First-principles data

Calculations on monoclinic Ga3BN3P [Cm] with r2SCAN yield a calculated electronic band gap of 0.00 eV.

Calculations on Nb2SiC [P63/mmc] with PBEsol+DMFT yield a highest long-lived on-site d-electron moment in the paramagnetic (PM) phase of 0.015 Bohr magnetons, a maximum instantaneous local moment of a d shell of 1.687 Bohr magnetons and an effective mass enhancement of 1.057.

With PET-OMat-S+D3(BJ) (machine-learned potential), we obtain for triclinic ordered Sn0.25Si0.75AsS [P1] a formation energy from the elements of -0.29 eV/atom.

Calculations on β-zinc pyrovanadate [C2/m] with HSE06 yield a shortest bond length from O to its first coordination sphere of 1.674 angstrom and a longest O–neighbour distance in the first coordination sphere of 1.745 angstrom.

With SevenNet-l3i5 (machine-learned potential), we obtain for Ba2BiVN4 [P4mm] a formation energy from the elements of -0.47 eV/atom.

Calculations on Cs2InCl5 [P4/mmm] (+1% uniaxial strain along [100]) with HSE06 yield a calculated electronic band gap of 4.40 eV.

Calculations on trigonal RhCo5Ni4 [P3m1] with r2SCAN yield a D(E) averaged from about 0.2 eV below to about 0.2 eV above EF of 0.796 states/eV per atom, a spin polarization near the Fermi level of -63.10 % and a highest spin magnetic moment among all atomic sites of 2.009 Bohr magnetons.

With PBEsol, we obtain for B2 barium sulfide (at p = 1.5 GPa) a mean atomic volume of 26.3 Å³ per atom. Measurements on BaS (Fm-3m) at ambient pressure find a volume of 32.58 Å³/atom (diffraction).

Calculations on trigonal Ir3AgCu2 [P3m1] ((10-10) biaxial strain, ε = -0.5%) with PBEsol yield a mean atomic volume of 13.6 Å³ per atom.

Calculations on MgPb3Sn2Se6 [P3m1] with HSE06 yield a calculated electronic band gap of 0.32 eV.

Calculations on tetragonal Ca2Ag [I4/mcm] with PET-OMAD-S (machine-learned potential) yield a formation energy from the elements of -0.22 eV/atom.

Calculations on Ge5Si4C [Imm2] (at 5 GPa) with GFN1-xTB (tight binding) yield a mean atomic volume of 19.6 Å³ per atom.

With r2SCAN, we obtain for tetragonal Fe8Si [I4/mmm] (FM ordering) (remark: doubtful: it relaxed to a cell whose proportions differ from the given one's by over 8%) a mean atomic volume of 11.7 Å³ per atom.

With r2SCAN, we obtain for FeAu [P4/mmm] a mean atomic volume of 15.0 Å³ per atom.

With HSE06, we obtain for tetragonal RbCl2 [I4/mmm] ((110) biaxial strain, ε = +3%) a calculated lowest direct bandgap of 4.325 eV, an E(ε) − E(0) of 3.995 meV/atom and a mean in-plane stress (negative in compression) of 0.515 GPa.

Calculations on rhombohedral LaSn2BiO6 [R-3] (+1.5% uniaxial deformation along [11-20]) with optB88-vdW yield a calculated lowest direct bandgap of 1.276 eV.

Calculations on tetragonal ordered LuSe0.8S0.2 [I4/mmm] with SOGGA11 yield a mean atomic volume of 22.0 Å³ per atom.

Calculations on monoclinic Co7Ni3 [C2/m] with LDA yield a magnetic moment per atom of 1.32 Bohr magnetons per atom.

Calculations on monoclinic La3Cd2Sn4 [C2/m] with HSE06 yield a formation energy from the elements of -0.68 eV/atom.

Calculations on orthorhombic RhAuCu4 [Pmmm] with LDA yield a D(E) averaged from about 0.2 eV below to about 0.2 eV above EF of 0.732 states/eV per atom.

With TM, we obtain for tetragonal Fe6CoPt2Ni [P4mm] a D(E) averaged from about 0.2 eV below to about 0.2 eV above EF of 0.702 states/eV per atom, a spin polarization near the Fermi level of -52.38 % and a highest spin magnetic moment among all atomic sites of 3.053 Bohr magnetons.

Calculations on orthorhombic Ag13In3 [Amm2] with MACE-MPA-0 (machine-learned potential) yield a bulk modulus B0 of 72 GPa.

Calculations on rhombohedral KCd2Hg2As3 [R-3m] with r2SCAN yield a D(E) averaged from about 0.2 eV below to about 0.2 eV above EF of 0.040 states/eV per atom.

With SevenNet-l3i5 (machine-learned potential), we obtain for Zr4P3O [Cmmm] a mean atomic volume of 17.4 Å³ per atom.